CoPtNi₂Cu₂ in P3m1, 1/1 superlattice
functional: EAM (force field)
bulk elastic modulus: 155 GPa

perovskite KTaO₃
functional: PBE
lattice constant a: 4.024 angstrom
volumetric mass density: 6.829 g/cm3
⟨dNN⟩: 2.179 angstrom
average distance d_avg from K to the 12 nearest atoms: 2.846 angstrom
expt.: a = 3.989 Å (cubic perovskite), density = 6.97 g/cm³ (perovskite)

TiNbCu₂Al₄ in P4̄m2
functional: PBEsol
volume per atom: 14.8 Å³ per atom

WS2, sheet
functional: PBEsol
calculated bandgap: 1.92 eV

ordered Ge₀.₅Sn₀.₅O₂ in P2₁/m
functional: PBEsol
heat of formation: -1.65 eV atom⁻¹

ordered Sn₀.₁₂₅Ge₀.₁₂₅Si₀.₇₅ in P3m1, 2/2 superlattice
functional: LDA
DOS near EF (about ±0.4 eV): 0.115 states/eV per atom

Cd₂ZnSeSTe in Pmn2₁, 2/2 superlattice
functional: PBE
remark: doubtful
directionally averaged hole effective mass (harmonic mean): 0.162 m₀

Mn2NiCuBi2 in P-4m2
functional: PBE
DOS near EF (about ±0.4 eV): 0.311 states/eV per atom
spin polarization near EF: 8.10 %
maximum local spin moment: 4.020 μ_B

Bi₂Te₃, two-dimensional (2D) nanosheet, bilayer, one layer rotated by 180°, Te over deeper-lying Te
functional: rSCAN
remark: doubtful
electron affinity χ: 4.27 eV

Fe4MnPtPd2 in Pmmm, 2 + 2 superlattice
functional: PBEsol
remark: doubtful
DOS near EF (about ±0.4 eV): 1.198 states/eV per atom

ordered ZnSn₀.₅Si₀.₅O₃ in R3
functional: PBEsol
volume per atom: 9.9 Å³ per atom

ZrSnS₂Te₂ in P3m1
functional: PBE+D3(BJ)
volume per atom: 26.0 Å³ per atom

GaS, sheet, two layers, turned 180°, S over a hollow
functional: LDA (VWN)
calculated bandgap: 2.00 eV

Sb₂SeTe₂, two-dimensional (2D) nanosheet
functional: PBE+D3(BJ)
remark: doubtful
ionization potential (IP): 4.89 eV

ordered Zr₀.₅Ti₀.₅Si in Pmc2₁, 4/4 superlattice
functional: PBEsol
heat of formation: -0.91 eV atom⁻¹

GeGaSbTe₄, two-dimensional (2D) nanosheet, bilayer, 0° twist, Te atop Te
functional: LDA
calculated bandgap: 0.00 eV

MoWRe6 in P-6m2, 1 + 1 superlattice
functional: PBEsol
heat of formation: 0.13 eV atom⁻¹

ordered AlP₀.₇₅As₀.₂₅ in Amm2
functional: PET-OMat-S (machine-learned potential)
bulk elastic modulus: 79 GPa

SnS₂, two-dimensional (2D) nanosheet
functional: PBEsol
calculated Eg^dir: 1.769 eV

ordered Cd₀.₇₅Zn₀.₂₅S₀.₅Te₀.₅ in Pm
functional: PBE
remark: doubtful: the gap is so narrow that the bands may be inverted
directionally averaged hole effective mass (harmonic mean): 0.141 m₀

HgGeN₂ in P3m1
functional: MACE-MPA-0 (machine-learned potential)
volume per atom: 14.3 Å³ per atom

ordered Zn₀.₂₅Cd₀.₂₅Hg₀.₅S₀.₅Te₀.₅ in P3m1, 2/2 superlattice
functional: LDA
volumetric mass density: 6.858 g/cm3
⟨dNN⟩: 2.501 angstrom
lattice constant a: 4.243 angstrom
cell length c: 27.90 angstrom
average distance d_avg from Cd to the 4 nearest atoms: 2.662 angstrom
average distance d_avg from Zn to the 4 nearest atoms: 2.526 angstrom

HfNbCN in R3m, 2/2 superlattice
functional: LDA
calculated bandgap: 0.00 eV

ordered Zr₀.₅Ti₀.₅Se₂ in P3̄m1, 2/2 superlattice
functional: PBE+D3(BJ)
volume per atom: 22.2 Å³ per atom
expt.: Zr0.5Ti0.5Se2 (P2/m): volume = 23.13 Å³/atom (diffraction)